rev-vdW-DF2 predicts that ordered Sn0.5Ge0.5 (space group F-43m, #216) has a calculated band gap of 0.0 eV.
RPBE gives ordered InSb0.125P0.375As0.5 (space group R3m, #160) a calculated band gap of 0.0 eV.
PBEsol predicts that the (100) surface of HfZrO4 (space group P21) (15.3 Å film) has a calculated band gap of 3.5 eV.
HSE06 gives Pt3MoSSe4Te3 (space group Pm, #6) a calculated band gap of 0.0 eV.
rSCAN predicts that Ti3WSe5Te2S (space group P3m1, #156) has a calculated band gap of 0.0 eV.
PBE+D3(BJ) predicts that a 2D sheet of 6R-tantalum diselenide (3 monolayers) has a calculated band gap of 0.0 eV. As measured, bulk TaSe2 (P63/mmc) has a band gap of 0 eV (a metal, no gap).
LDA gives a 2D sheet of ordered PtS0.5Te0.5 (space group R3m, #160) (4 monolayers) a calculated band gap of 0.0 eV.
LAK gives the (110) surface plane of beta-mercury sulfide (space group F-43m, #216) (4.2 Å thick layer) a calculated band gap of 1.5 eV. Measurements on HgS (F-43m) find an optical gap of 0.54 eV (film, absorption edge from transmission and reflection).
PBE predicts that ZrSiO4 (zirconium silicate) (space group Pmc21, #26) has a calculated band gap of 4.4 eV. Experimentally, ZrSiO4 (amorphous) has a band gap of 6.0 eV.
HSE06@PBE gives cubic potassium hexabromoplatinate (space group Fm-3m, #225) a calculated band gap of 2.1 eV.
PBEsol gives the (100) surface plane of Ga3PAs2 (space group Imm2, #44) (5.9 Å thick layer) a calculated band gap of 0.2 eV.
PBE+D4 gives 3C-gallium phosphide a calculated band gap of 1.6 eV. Experiment gives it a band gap of 2.24 eV (sphalerite, 298 K).
LDA gives a thin (111)-oriented layer of Ni (nickel) (~10 Å thick) a calculated band gap of 0.0 eV.
HSE03 gives ordered Si0.5Ge0.5 (space group P3m1, #156) a calculated band gap of 1.0 eV. In experiments on Si0.5Ge0.5 (alloy, amorphous), the optical gap is 1.45 eV (film, hydrogenated a-Si,Ge:H, about 50 at.% Ge, glow discharge, Tauc plot).
PBEsol gives a thin (11-20)-oriented layer of Rh (rhodium metal) (around 8 angstroms thick, outermost rhodium swapped out for cobalt) a calculated band gap of 0.0 eV.
HSE06 predicts that a sheet of CrSiTeS2 (remark: not the ground state) has a calculated band gap of 1.7 eV.
PBEsol+D3 predicts that a sheet of Bi3SbS2TeSe3 (space group Cm) (2 layers) has a calculated band gap of 0.3 eV.
B3LYP gives InGa2AlO6 (space group R3) a calculated band gap of 4.8 eV.
HSE03 predicts that TiO2-II (space group Pbcn) has a calculated band gap of 3.8 eV. In experiments on TiO2 (Pbcn), the band gap is 3.18 eV (powder, nanostructure, valence-loss EELS and UV-VIS diffuse reflectance).
PBE predicts that a 2D sheet of WNbO4 (space group Cm, #8) (2 monolayers) has a calculated band gap of 0.0 eV.
PBE0@PBE predicts that the (100) surface plane of ordered Ge0.5Si0.5O2 (space group Cmmm, #65) (15.3 Å thick layer) has a calculated band gap of 5.6 eV.
HSE06@PBE predicts that hexagonal diamond Si (space group P63/mmc) has a calculated band gap of 1.0 eV. In experiments on it, the optical gap is 1.2 eV (4H, single crystal).
PBE predicts that a 2D sheet of romarchite (tin monoxide) (2 monolayers) has a calculated band gap of 1.0 eV. In experiments on SnO (P4/nmm), the optical gap is 4.2 eV (nanostructure, 1 layer, electron energy-loss onset).
PW91 gives a thin (001)-oriented layer of K (potassium) (around 8 angstroms thick, outermost potassium swapped out for cesium) a calculated band gap of 0.0 eV.
HSE06 predicts that a sheet of Bi2TaNbSe8 has a calculated band gap of 0.0 eV.
GLLB-SC predicts that GeSe2 (germanium diselenide) (space group I-42d, #122) has a calculated band gap of 2.8 eV. As measured, GeSe2 (amorphous) has an optical gap of 2.2 eV (optical absorption).
LDA predicts that the (100) surface plane of Cu3InO2 (space group P2, #3) (13.6 Å thick layer) has a calculated band gap of 0.0 eV.
PBE predicts that AgSrSeF (space group P4/nmm, #129) has a calculated band gap of 1.0 eV.
HSE06@PBE gives the (11-20) surface plane of ordered LiTa0.5Nb0.5O3 (space group R-3, #148) (10.4 Å thick layer) (remark: doubtful: the cells may differ in a second way, such as a distortion that only some of them made, so their differences needn't come from the stated change) a calculated band gap of 5.1 eV.
LDA (VWN) predicts that a thin (001)-oriented layer of Pd2Co3 (thickness ≈ 8 Å, indexed as {210} in the underlying cubic cell) has a calculated band gap of 0.0 eV.
HSE06@PBE predicts that the (11-20) surface plane of NaYO2 (sodium yttrium oxide) (space group R-3m, #166) (6.8 Å thick layer) has a calculated band gap of 4.0 eV.
HSE06@PBE gives a sheet of 2H-WSSe (space group P63mc) (2 layers) a calculated band gap of 1.5 eV. Experiment gives WSSe (P3m1) an optical gap of 1.89 eV (film, 1 layer, 4 K, reflectance contrast and photoluminescence).